PdNb2Te6, atomically thin sheet by LDA -> computed VBM–CBM gap 0.00 eV
barium fluoride (P4/nmm), -1% strain applied along the [110] axis by HSE06 -> unit-cell edge length a 4.038 Å, length of lattice vector c 6.749 Å, volumetric mass density 5.292 g/cc, avg. NN distance rNN 2.608 Å, d_min(Ba–first shell) 2.595 Å, longest Ba bond length in the first coordination shell 3.000 Å [lab value: BaF2 (Fm-3m): density = 4.89 g/cm³ (undoped)]
VS3 (P-1), +4.5% shear, axes [100] and [010] by rVV10 -> magnetization M 0.00 Bohr magnetons per atom
Ru4NiAl5 (C2/m), -1.5% strain applied along the [010] axis by r²SCAN+rVV10 -> density of electronic states g(E) within roughly 0.2 eV on either side of the Fermi level 0.438 states/eV per atom, total energy per atom referenced to zero strain 2.964 meV/atom, σ (uniaxial, tension positive) -4.904 GPa
NaIn3As2Se2 (P-4m2) by SG4 -> incompressibility 39 GPa
GaAs3Sb4Se4Te8 (Pm) by vdW-DF2 -> formation energy -0.11 eV/atom
In2Ga3P4As (Cm) by HSE06 -> formation energy -0.41 eV/atom
BaCa2Pb (Cmcm) by HSE06 -> V/N 41.5 Å3/atom
La2Pt3ZnSn4 (P-4m2) by OFR2 -> density of electronic states g(E) within roughly 0.2 eV on either side of the Fermi level 0.403 states/eV per atom
tantalum dioxide (I41/a), +1.5% shear, axes [110] and [001] by HSE06 -> frequency of the lowest Γ-point optical mode (negative values denote imaginary frequencies) 57.04 cm-1
CdZn5O6 (P3m1) by MACE-MPA-0 (machine-learned potential) -> V/N 13.1 Å3/atom
Ba2MgAgAl4 (C2/m), under uniaxial strain of +1.6% in the [010] direction, other dimensions fixed by HSE06 -> density of electronic states g(E) within roughly 0.2 eV on either side of the Fermi level 0.493 states/eV per atom, total energy per atom referenced to zero strain 1.822 meV/atom, σ (uniaxial, tension positive) 1.257 GPa
Ag (Fm-3m) by EAM (force field) -> isotropic shear modulus μ (Hill approximation) 29.86 GPa, VRH Young's modulus 81.77 GPa, elastic constant C11 124.8 GPa, elastic constant C12 93.82 GPa, elastic constant C44 46.27 GPa, isotropic Poisson ratio (VRH) 0.369 [lab value: shear modulus = 29 GPa (fcc), Young's modulus = 80 GPa (bulk), C11 = 120 GPa (fcc, single crystal, 298 K), C12 = 93.4 GPa (A1, single crystal, 298 K, adiabatic), C44 = 45.3 GPa (single crystal, 298 K), Poisson's ratio = 0.37 (polycrystal, 295 K)]
MgWMn2B4 (Pmmm) by r2SCAN (remark: doubtful) -> incompressibility 200 GPa
MgVH6 (R-3m) by PBEsol+DMFT -> max. long-lived d moment (PM state) 1.163 μB, largest instantaneous d-shell moment m_inst 2.138 μB, m*/m_band 2.470
Ti2Ir5Mn (Amm2) by BEEF-vdW -> magnetization M 0.38 Bohr magnetons per atom